DFT (LDA) predicts that Cs2NaHgF6 (Fm-3m) (at 4 GPa) has an average volume per atom of 15.7 Å3/atom.
DFT (LDA) predicts that Zr2CoIr3In2 (C222) (+1% biaxial strain in the (010) plane) has a density of states N(E) averaged over approximately EF ± 0.2 eV of 0.382 states/eV per atom.
r2SCAN-L gives SrAgGa3 (I4mm, tetragonal) a density of states N(E) averaged over approximately EF ± 0.2 eV of 0.342 states/eV per atom.
DFT (PBEsol) gives InGaAl2P4 (Cm, monoclinic) ((001) in-plane biaxial strain of -4.5%) (remark: doubtful) a direction-averaged optical dielectric constant of 9.524 and an orientationally averaged refractive index in the long-wavelength limit of 3.086.
hybrid DFT (HSE06) gives KZn2BO3Br2 (R32, rhombohedral) an effective mass of electrons of 0.43 m_e.
optB88-vdW gives HfZrTiS6 (P312, trigonal) a lowest zone-centre optic mode frequency (negative when imaginary) of 55.47 cm^-1.
PET-MAD-S 1.6 (machine-learned potential) gives RhBiSe (P2_13, cubic) (at the lattice parameters of RhSbSe) (remark: without LO-TO splitting) a highest Γ-point phonon frequency of 243 cm^-1.
hybrid DFT (HSE06) predicts that TaZrTi2N4 (Pmm2, orthorhombic) has a calculated E_gap of 0.00 eV.
DFT (PBEsol) predicts that InSe (Pnnm) (remark: doubtful: it relaxed to a cell whose proportions differ from the given one's by over 8%) has a calculated E_gap of 0.22 eV. Measurements on InSe (γ, R3m) find a band gap of 1.25 eV (single crystal, 298 K, PL peak energy, exfoliated multilayer flake about 20 nm thick, photoluminescence).
DFT (LDA) gives Ir2CuPtAl4 (C222) an E_f of -0.79 eV per atom.
Stillinger-Weber (force field) gives wurtzite CdTe ((11-20) in-plane biaxial strain of +3%) a lowest zone-centre optic mode frequency (negative when imaginary) of 46.49 cm^-1.
DFT (PBEsol) predicts that YCuMnGe2 (I-4m2, tetragonal) (-0.75% [110] uniaxial strain) has a density of states N(E) averaged over approximately EF ± 0.2 eV of 0.529 states/eV per atom, a spin polarisation in the vicinity of the Fermi level of -25.32 %, a maximum local spin moment of 2.873 μB, a strain energy per atom of 0.404 meV/atom and a uniaxial tensile stress (negative in compression) of -1.027 GPa.
DFT (r2SCAN) predicts that Mn3PdC (Pm-3m) (remark: not the ground state) has a crystal density of 7.183 g/cm3, an average nearest-neighbour interatomic distance of 2.182 angstrom, an a-axis length of 4.031 angstrom and an average Mn-site bond length (2 nearest neighbors) of 2.015 angstrom.
MS0 gives Co4Ni (Immm) a magnetization M of 1.56 μ_B/atom.
hybrid DFT (HSE06) gives ScInGaN3 (P3m1, trigonal) a calculated E_gap of 2.80 eV.
DFT (PBEsol) predicts that In3Ga2As2Bi3 (R3m, rhombohedral) (remark: without LO-TO splitting) has a highest Γ-point phonon frequency of 226 cm^-1.
PET-OMat-S (machine-learned potential) predicts that Ta2P (P-62m, hexagonal) has a second-order elastic constant C44 of 117.9 GPa, a Poisson's ratio (Voigt–Reuss–Hill average) of 0.314, a longitudinal wave velocity of the polycrystalline aggregate of 4.908 km/s, a S-wave velocity of the polycrystalline material of 2.556 km/s and a Debye temperature from elastic constants of 339.5 K.
r2SCAN+SOC predicts that La2AgIn3 (Cm, monoclinic) has an E_f of -0.62 eV per atom.
DFT (r2SCAN) gives Li4AgAu3S4 (C2/m, monoclinic) (remark: without LO-TO splitting) a highest Γ-point phonon frequency of 402 cm^-1.
DFT (r2SCAN) predicts that Ba2SrSnO (P4/mmm, tetragonal) has an E_f of -1.64 eV per atom.
hybrid DFT (HSE06) gives LaPt2Sn (R-3m) a density of states N(E) averaged over approximately EF ± 0.2 eV of 0.441 states/eV per atom.
DFT (PBEsol) gives Sr2Ru4Ge2AsP (Amm2, orthorhombic) ((100) in-plane biaxial strain of +1%) (remark: without LO-TO splitting) a highest Γ-point phonon frequency of 380 cm^-1.
DFT (r2SCAN) predicts that NiAs-type ScTe (remark: without LO-TO splitting) has a highest Γ-point phonon frequency of 210 cm^-1.
rev-vdW-DF2 predicts that MoW3S4Se4 (P1, triclinic) has a calculated E_gap of 0.94 eV.
DFT (r2SCAN) gives Ba2TlVO6 (I4/m, tetragonal) (at the lattice parameters of Ba2TlNbO6) (remark: doubtful) a lowest zone-centre optic mode frequency (negative when imaginary) of -111.7 cm^-1.
DFT (r2SCAN) predicts that A15 Nb3Ge (Pm-3n) (+1.5% uniaxial strain along [001]) has a density of states N(E) averaged over approximately EF ± 0.2 eV of 1.164 states/eV per atom and a uniaxial tensile stress (negative in compression) of 1.549 GPa.
PET-OMAD-S (machine-learned potential) gives ordered In0.4Al0.6As (I-4m2, tetragonal) (remark: without LO-TO splitting) a highest Γ-point phonon frequency of 364 cm^-1.
evGW0@r2SCAN gives vacancy-ordered double perovskite Rb2SnCl6 (Fm-3m, cubic) (-2% [001] uniaxial strain) a calculated minimum direct band gap of 5.718 eV. Experimentally, unstrained Rb2SnCl6 (Fm-3m) has an optical gap of 4.42 eV (powder, diffuse reflectance).
DFT (PBEsol) predicts that Na2SnTeO6 (R3) (remark: without LO-TO splitting) has a highest Γ-point phonon frequency of 651 cm^-1.
SevenNet-l3i5 (machine-learned potential) predicts that TaAl2Cu (P4/mmm, tetragonal) has a Hill-averaged shear modulus GH of 50.28 GPa, a VRH-averaged elastic modulus E of 135.5 GPa, a second-order elastic constant C11 of 195.5 GPa, a second-order elastic constant C12 of 128.1 GPa, a second-order elastic constant C13 of 119.2 GPa and a second-order elastic constant C33 of 211.3 GPa.
rVV10 gives SbCl2Br (P1, triclinic) an E_f of -0.96 eV per atom.
PET-OMat-S (machine-learned potential) gives AgZn2Al (I-4m2, tetragonal) (remark: without LO-TO splitting) a highest Γ-point phonon frequency of 227 cm^-1.